ScSbO4 (space group Cmmm) by HSE06 => computed minimum direct band gap 3.46 eV
Na$_{2}$O$_{7}$W$_{2}$ (space group Pnma, orthorhombic) by r2SCAN => computed minimum direct band gap 2.74 eV
PdPtSe$_{2}$ (space group P4$_{2}$/m, tetragonal) by HSE06 => computed minimum direct band gap 0.85 eV, computed E$_{g}$^SOC 0.60 eV
AlLaN$_{2}$ (space group P2$_{1}$/c, monoclinic) by HSE06 => computed minimum direct band gap 3.75 eV, computed E$_{g}$^SOC 3.59 eV, density 5.50 g/cm3, signed distance to the hull of all other phases (positive above) 59 meV per atom
BaCd$_{2}$Se$_{5}$Zn$_{2}$ (space group P-4m2, tetragonal) by HSE06 => computed minimum direct band gap 2.21 eV
LiSeSi (space group P-3m1, trigonal) by HSE06 => computed minimum direct band gap 1.18 eV, computed E$_{g}$^SOC 1.08 eV
FeO$_{6}$Pb$_{2}$Ru (space group I4mm, tetragonal) by HSE06 => computed minimum direct band gap 2.45 eV, density 8.51 g/cm3
β-V2O5 (space group P21/m) by HSE06 => computed minimum direct band gap 3.21 eV; vs observed: V2O5 (Pmmn): smallest direct gap = 2.3 eV (powder, diffuse reflectance)